Simulation summary

r2SCAN gives Ca₄F₁₅H₄O₈Tm₉ (P6₃mc) a shear modulus of elasticity of 61 GPa and an elastic modulus (E) of 156 GPa.

HSE06 predicts that Ca₂Ga₂O₅ (Pbcm) has a mean atomic volume of 12.1 Å³/atom.

r2SCAN gives Sc2O2Te (P21/m) an energy relative to the most stable decomposition products of -9 meV atom⁻¹.

r2SCAN predicts that K₄ORb₂ (I4/mmm) has a mean atomic volume of 59.9 Å³/atom.

HSE06 predicts that CoNdO₉PbSrTi₂ (P3c1) (remark: 4f levels left out) has a calculated direct gap E_g^dir of 3.56 eV and a calculated band-gap energy (incl. SOC) of 3.32 eV.

HSE06 predicts that NbSbO5 (Imma) (temperature: 300) has a highest principal lattice thermal conductivity at 300 K from the Peierls–Boltzmann equation with the HSE06 hybrid functional of 28.20 W/m-K, an average lattice thermal conductivity without isotope scattering at 300 K from the Boltzmann transport equation using HSE06 of 16.67 W/m-K, a Γ_4ph/Γ_total of heat-carrying modes (300 K, BTE, HSE06) of 8.0 %, a HSE06 BTE mean free path Λ_50 at 50% thermal conductivity accumulation at 300 K of 33.5 nm, an aa component of the lattice thermal conductivity tensor at 300 K (phonon Boltzmann equation, DFT-HSE06) of 13.88 W/m-K and a lattice thermal conductivity along the b axis at 300 K from the Boltzmann transport equation with HSE06 of 28.20 W/m-K.

HSE06+D3 gives CuHgITe (Pmma) a calculated E_g of 2.00 eV.

Experiment gives Ca2SiO4 (P21/c) a bulk modulus of 103 GPa (powder). r2SCAN predicts that beta-calcium orthosilicate (P2₁/c) has a bulk modulus B_0 of 109 GPa.